DFT-PBEsol predicts that TiRh4Zn2Ge (space group P4/mmm, #123) has a phonon-limited resistivity at 300 K of 12.5 μΩ cm.
PBEsol+DMFT gives Mg2Rh4AlSi (space group P4/mmm) a theoretical band gap of 0.00 eV.
DFT (r2SCAN) gives LaPtIn3 (space group I4mm, #107) a lattice constant a of 4.578 Å, a lattice constant c of 11.88 Å, a density of 9.052 g/cm³ and a mean distance to the nearest neighbour of 2.811 Å.
hybrid DFT (HSE06) predicts that NiCo2Ge2 (space group P3m1) has a bulk modulus of 191 GPa.
r²SCAN+rVV10 gives Zr2TiC3 (space group I4/mmm, #139) a density of states within about 0.2 eV of the Fermi level of 0.118 states/eV per atom.
rVV10 predicts that PtSn2S3Se3 (space group P3m1, #156) has an energy of formation of -0.38 eV/atom.
WC predicts that Hf6VMoSi4 (space group C2/m, #12) (remark: doubtful: the average over energy may be far from the value at the Fermi level itself, and can even change the other way) has a density of states within about 0.4 eV of the Fermi level of 0.650 states/eV per atom.
SevenNet-l3i5+D3(BJ) (machine-learned potential) gives Cd2Zn4SeS5 (space group P1, #1) (uniaxial strain ∥ [001]: +2%) an energy relative to the unstrained cell of 1.672 meV/atom and a uniaxial stress, positive in tension of 1.250 GPa.
hybrid DFT (HSE06) predicts that Ni3Sb (space group Pm-3m, #221) has a volume of 12.5 Å³/atom. Experimentally, Ni3Sb (Pmmn) has a volume of 13.02 Å³/atom (diffraction).
optB88-vdW predicts that YTiGe (space group P4/nmm, #129) has a theoretical band gap of 0.00 eV.
PET-OMAD-S (machine-learned potential) gives RhCuAl4 (space group P3m1, #156) a bulk modulus of 101 GPa.
DFT-PBEsol gives NaZnCdAlSe3S (space group P1, #1) a volume of 24.7 Å³/atom.
DFT (LDA) gives NaCl-type barium oxide (-2.4% isotropic strain within the (001) plane) a volume of 19.7 Å³/atom.
DFT-PBEsol gives Ca2AlGa3Te8 (space group Pm, #6) (remark: doubtful) a static permittivity of 16.4.
MN15 gives GaAlN2 (space group I-42d, #122) a theoretical band gap of 5.97 eV.
DFT-PBEsol predicts that bismuth oxyselenide (space group I4/mmm, #139) (P = 5 GPa) has a volume of 17.3 Å³/atom. As measured, Bi2O2Se (I4/mmm) at ambient pressure has a volume of 18.49 Å³/atom (diffraction).
hybrid DFT (HSE06) gives SrCu2O3 (space group Pmmn) a theoretical band gap of 0.00 eV.
optB88-vdW predicts that Zr4N3 (space group Cmmm) has a density of states within about 0.2 eV of the Fermi level of 0.410 states/eV per atom.
DFT-PBEsol predicts that Fe2Co (space group P-3m1) has an energy of formation of -0.03 eV/atom.
DFT-PBEsol gives ScRh2Ag (space group P4/mmm, #123) (remark: without LO-TO splitting) a top optical phonon of 236 cm-1.
rVV10 gives Zr3Te4 (space group R-3m, #166) a density of 6.443 g/cm³, a mean distance to the nearest neighbour of 2.943 Å, a lattice constant a of 4.084 Å, a lattice constant c of 41.97 Å and a mean distance from the Zr site to its 6 nearest neighbours of 2.955 Å.
PET-OMAD-S (machine-learned potential) gives KYSe2 (space group P-3m1, #164) a volume of 28.5 Å³/atom.
DFT (r2SCAN) gives Sc2Co5NiB4 (space group Cmmm) (remark: doubtful: the cell and its end members may not have kept one structure) an energy of mixing from ScCo3B2 and ScNi3B2 in the P6/mmm structure of -9.658 meV/atom.
N12 predicts that TiNbMoZn (space group P4mm, #99) (uniaxial strain ∥ [001]: -1%) has a density of states within about 0.2 eV of the Fermi level of 0.852 states/eV per atom, a mean Fermi velocity of 2.868 10⁵ m/s, an energy relative to the unstrained cell of 0.877 meV/atom and a uniaxial stress, positive in tension of -1.574 GPa.